Benchmark for C2H5Cu2N5O5S (P21/c)

Volume. Calculations give 9.39 Å³/atom with r2SCAN+rVV10. Measurements give 9.69 Å³/atom (293 K, diffraction).